First-principles data

Task: estimate the DFT (r2SCAN) result for lutetium(III) selenide (Lu₂Se₃) [R3̄c, no. 167].
Answer: lowest optical phonon frequency at Γ (imaginary shown as negative) 59.52 cm-1, average ε∞ 6.572, mean long-wavelength refractive index 2.563 and extraordinary minus ordinary refractive index 0.004

Q: What does hybrid DFT (HSE06) give for AgSeO₃ [P2₁/m, no. 11] (lattice parameters set to AgTeO₃ values)?
A: The lowest optical phonon frequency at Γ (imaginary shown as negative) is -346.9 cm-1.

Q: What does hybrid DFT (HSE06) give for BaSr5SSe3Te2 [Cm] (remark: doubtful: it includes the strain energy of another functional's geometry)?
A: The formation energy referenced to the C2/m phases of Ba₆SSe₃Te₂ and Sr₆SSe₃Te₂ is 1.353 meV/atom.

Q: What does DFT (r2SCAN) give for germanium dioxide (GeO₂) [I4₁/amd, no. 141]?
A: The lowest optical phonon frequency at Γ (imaginary shown as negative) is 180.9 cm-1.

Task: estimate the MACE-MPA-0 (machine-learned potential) result for Mg₃GeO [Imma, no. 74] (remark: doubtful).
Answer: modulus of rigidity (Hill average) 46.52 GPa, VRH Young's modulus 116.8 GPa, highest phonon frequency at q = 0 for the cell used in the calculation 403.5 cm-1, Poisson's ratio (Voigt–Reuss–Hill average) 0.255, polycrystalline longitudinal elastic wave velocity vl 6.408 km s⁻¹ and aggregate shear-wave velocity VS 3.674 km s⁻¹

Task: estimate the optB88-vdW result for Nb₄Ti [C2/m, no. 12].
Answer: density of states within about 0.2 eV of the Fermi energy 1.536 states/eV per atom

Task: estimate the DFT (r2SCAN) result for IrMoV₂ [Fm3̄m, no. 225].
Answer: density of states within about 0.2 eV of the Fermi energy 0.995 states/eV per atom, isotropically averaged Drude plasma energy 4.680 eV and (ρλ)_avg over directions 7.983 10⁻¹⁶ Ω m²

Q: What does optB88-vdW give for Sr2BiTaO6 [R-3]?
A: The harmonic average of the effective mass of holes over crystal directions is 0.521 mₑ.

Q: What does hybrid DFT (HSE06) give for AuPdO₂ [P2/m, no. 10]?
A: The average volume per atom is 13.7 Å³/atom.

Q: What does DFT-PBEsol give for Heusler SnPd₂Hf?
A: The lowest optical phonon frequency at Γ (imaginary shown as negative) is 91.95 cm-1.

Task: estimate the DFT (r2SCAN) result for Be₄MgS₂Se₃ [Imm2, no. 44].
Answer: theoretical density 3.411 g/cm3, avg. NN distance rNN 2.223 Å, a-axis lattice constant 3.644 Å, lattice parameter b 3.646 Å, c 26.48 Å and average Mg-site bond length (4 nearest neighbors) 2.508 Å

Q: What does DFT (r2SCAN) give for Cd2YSbO6 [R3]?
A: The formation enthalpy is -2.09 eV per atom.

Q: What does DFT-PBEsol give for In2BN2P [Imm2]?
A: The average volume per atom is 14.1 Å³/atom.

Task: estimate the PET-MAD-S 1.6 (machine-learned potential) result for Sr2CN2F2 [P-3m1] (remark: without LO-TO splitting).
Answer: ω_max(Γ) 2066 cm-1

Task: estimate the rVV10 result for CeHI₂ [P6₃/mmc, no. 194].
Answer: density of states within about 0.2 eV of the Fermi energy 1.567 states/eV per atom, spin polarisation near the Fermi level 100 % and maximum site-projected spin moment 0.915 μB

Task: estimate the WC result for VNb₂C₃ [P3̄m1, no. 164].
Answer: average volume per atom 10.3 Å³/atom

Q: What does DFT-PBEsol give for Ca₂YSbO₆ [R3, no. 146]?
A: The bulk modulus B0 is 139 GPa.

Q: What does rVV10 give for HfZrAsP [P-6m2] (remark: doubtful: it includes the strain energy of another functional's geometry)?
A: The formation enthalpy is -1.17 eV per atom.

Task: estimate the PET-MAD-S 1.6 (machine-learned potential) result for Li₃Na₃TePo₂ [Imm2, no. 44].
Answer: average volume per atom 29.1 Å³/atom

Q: What does rVV10 give for Sn4TiS4Se6 [P3m1] (+0.75% biaxial strain in the (0001) plane)?
A: The energy relative to the unstrained structure is 1.002 meV/atom and the avg. in-plane stress (+ = tension) is 0.848 GPa.

Task: estimate the OFR2 result for r-boron nitride [R3m, no. 160] (uniaxial strain ε = -2% along [112̄0]).
Answer: calculated energy gap 4.09 eV
As measured, unstrained BN (3-layer polytype, R3m) has an optical gap of 5.95 eV (8 K, micro-photoluminescence).

Task: estimate the HISS result for AlFeLa₂O₆ [I4/m, no. 87] (under biaxial strain of +3% in the (001) plane) (remark: not the ground state; without LO-TO splitting).
Answer: ω_max(Γ) 767 cm-1

Q: What does PET-OMat-S (machine-learned potential) give for Ni₂PtRuGe₂ [P4mm, no. 99]?
A: The bulk modulus B0 is 191 GPa.

Q: What does hybrid DFT (HSE06) give for TiHfN [P4/nmm, no. 129]?
A: The lowest optical phonon frequency at Γ (imaginary shown as negative) is 132.9 cm-1.